Within PET-OMat-S (machine-learned potential), TaNbC2 (P4/mmm) is found to have a bulk modulus B_0 of 300 GPa.
Within PBE+D3(BJ), InGa3Se4 (P3m1) is found to have an atomic volume of 25.6 Å3/atom.
BaFe2PAs (I4mm) (uniaxial [110] strain of +3.6%) was studied in r2SCAN, where its near-Fermi-level density of states (DOS, window half-width ≈ 0.2 eV) equals 0.544 states/eV per atom, its strain energy E_s equals 11.51 meV atom⁻¹ and its uniaxial stress σ (positive in tension) equals 5.565 GPa.
SrCaMoWO8 (I-4) (+1% biaxial strain in the (001) plane) was studied in HSE06@PBE, where its calculated min. direct gap equals 5.542 eV.
Sn6As3I2Cl (C2/m) (P = 0.5 GPa) was studied in PBE, where its atomic volume equals 30.1 Å3/atom.
SiC (P63/mmc) was studied in PET-OMat-S (machine-learned potential), where its relative energy E_rel (reference: P3m1 structure) equals 337.7 meV atom⁻¹.
Cs2CdPbBr6 (Fm-3m) ((001)-plane biaxial strain: +2%, cell clamped out of plane) was studied in PBEsol, where its average nearest-neighbor distance equals 3.039 angstrom, its minimum distance from Br to its nearest neighbors equals 2.723 angstrom and its longest Br–X distance (X = first-shell neighbor) equals 2.987 angstrom.
As measured, KLiTe (P4/nmm) has a volume of 30.12 Å³/atom (diffraction). KLiTe (P4/nmm) was studied in PBEsol, where its atomic volume equals 29.1 Å3/atom.
Within HSE06@PBE, K4HgP2 (R-3m) is found to have a calculated energy gap of 1.52 eV.
Hf2SnGeO8 (Immm) was studied in MACE-MPA-0 (machine-learned potential) (remark: without LO-TO splitting), where its maximum zone-center phonon frequency (no LO-TO splitting) equals 751 cm^-1.
Within revPBE, Co4AgCu3 (I4/mmm) (+0.8% uniaxial strain along [001]) is found to have a magnetization M of 0.87 Bohr magnetons per atom.
Ga3In2Sb5 (Imm2) was studied in PBE+D3 (remark: doubtful: it includes the strain energy of another functional's geometry), where its ΔH_f equals -0.14 eV atom⁻¹.
GeWO5 (Amm2) was studied in PET-OMat-S (machine-learned potential), where its Θ_D (elastic) equals 505.1 K.
PdPtGeSi (Pm) ((001)-plane biaxial strain: +1.5%, cell clamped out of plane) was studied in PBE, where its near-Fermi-level density of states (DOS, window half-width ≈ 0.2 eV) equals 0.268 states/eV per atom, its strain energy E_s equals 6.799 meV atom⁻¹ and its average of the two in-plane principal stresses (tension taken as positive) equals 4.323 GPa.
β-quartz silicon dioxide (ε_biax = +0.8% in the (11-20) plane) was studied in PBE, where its strain energy E_s equals 1.087 meV atom⁻¹ and its average of the two in-plane principal stresses (tension taken as positive) equals 1.672 GPa.
Within PBEsol, yttrium tantalate (P21) is found to have a lowest zone-centre optic mode frequency (negative when imaginary) of 121.1 cm^-1.